Computed values

Compound	Space group	Case	Theory	Result	measured
ordered Ba₀.₅Sr₀.₅TiO₃	Fm3̄m, No. 225	+3% [111] uniaxial strain	HSE06	theoretical smallest direct gap 3.179 eV	Ba0.5Sr0.5TiO3 (alloy, Pm-3m): smallest direct gap 3.96 eV (film, optical transmittance)
Li2HfWO6	R3	+2.4% uniaxial strain along [0001]	HSE06@PBE	theoretical smallest direct gap 4.857 eV	-
cubic K₃Bi	-	-	PBE	electron effective mass 0.05 m_e	-
Y2ScInN4	P2/m	-	r²SCAN	theoretical band gap 1.21 eV	-
antifluorite Li₂Se	-	-	PBE+D4	volume 17.5 Å³/atom	volume 18.05 Å³/atom (diffraction)
ordered Ge₀.₄₃₇₅Si₀.₅₆₂₅	Pm, No. 6	+2.4% equibiaxial strain in (010)	PET-OMat-S (machine-learned potential)	energy relative to the unstrained cell 12.95 meV/atom; mean in-plane stress, positive in tension 3.844 GPa	-
Zr₅SiN₈	F4̄3m, No. 216	-	PET-OMat-S (machine-learned potential)	lowest optical phonon at the zone centre (negative if imaginary) 33.54 cm⁻¹	-
ordered Hf₀.₅Ti₀.₅Si₂	Amm2, No. 38	-3% equibiaxial strain in (001)	WC	density of states within about 0.2 eV of the Fermi level 0.237 states/eV per atom	-
ZnTe	F4̄3m, No. 216	-	PET-OMat-S+D3(BJ) (machine-learned potential)	volume 28.2 Å³/atom	volume 28.22 Å³/atom (diffraction)
LaSiGeTaO8	I-4m2	+0.75% biaxial strain in the (100) plane	PBE	theoretical band gap 2.99 eV	-
RbZnCO₃F	P6̄m2, No. 187	-	r²SCAN	volume 13.3 Å³/atom	-
Re3Co3Pt2	P-6m2	+0.75% shear strain between [11-20] and [0001]	MACE-MPA-0 (machine-learned potential)	energy relative to the unstrained cell 0.228 meV/atom; shear stress 0.727 GPa	-